{"formula": "Y2Au4ZnIn", "sg": "R-3m", "xc": "r²SCAN", "ρ [g/cm³]": 11.73, "E_coh [eV per atom]": 3.94, "density of states at the Fermi level [per eV per atom]": 0.415}
{"formula": "LiRh3NbO8", "sg": "R-3m", "xc": "r²SCAN", "V/N [Å^3/atom]": 12}
{"formula": "Ba2ZnIrO6", "sg": "Fm-3m", "xc": "r²SCAN", "magnetization M [μB/atom]": 0.0}
{"formula": "Ir2CuBe3", "sg": "P-3m1", "xc": "r²SCAN", "V/N [Å^3/atom]": 10}
{"formula": "Fr2SeBr6", "sg": "Fm-3m", "xc": "HSE", "calculated E_g (direct) [eV]": 2.81}
{"formula": "Suzuki-type Na6CdCl8", "xc": "r²SCAN", "V/N [Å^3/atom]": 24}
{"formula": "B2 LiMg", "sg": "Pm-3m", "xc": "r²SCAN", "magnetization M [μB/atom]": 0.0}
{"formula": "manganese dioxide", "sg": "Pbcn", "experimental value": "MnO2 (P42/mnm): band gap 0.26 eV (powder)", "xc": "r2SCAN+U", "calculated band gap [eV]": 1.2}
{"formula": "LiAg2VO4", "sg": "I-42m", "xc": "r²SCAN", "ρ [g/cm³]": 5.33, "energy above the convex hull of competing phases [meV atom⁻¹]": 30, "E_coh [eV per atom]": 4.58}
{"formula": "CsCdBrCl2", "sg": "P4/mmm", "xc": "HSE", "calculated E_g (direct) [eV]": 3.22}
{"formula": "La12Ni2Sn3", "sg": "I4/mmm", "xc": "r²SCAN", "ρ [g/cm³]": 6.63, "energy above the convex hull of competing phases [meV atom⁻¹]": 64, "E_coh [eV per atom]": 4.31, "density of states at the Fermi level [per eV per atom]": 0.95}
{"formula": "Sc3Ni4Ge4", "sg": "Immm", "xc": "r²SCAN", "compression modulus [GPa]": 140}
{"formula": "Rb2LiVS4", "sg": "Fddd", "xc": "GGA-PBE", "magnetization M [μB/atom]": 0.0}
{"formula": "TaCo2B4", "sg": "P42/mmc", "xc": "r²SCAN", "magnetization M [μB/atom]": 0.0}
{"formula": "Ca3Ti2O7", "sg": "I4/mmm", "xc": "HSE", "V/N [Å^3/atom]": 12}
{"formula": "Mg3V2O5", "sg": "R3m", "xc": "r2SCAN+U", "formation energy [eV per atom]": -2.6}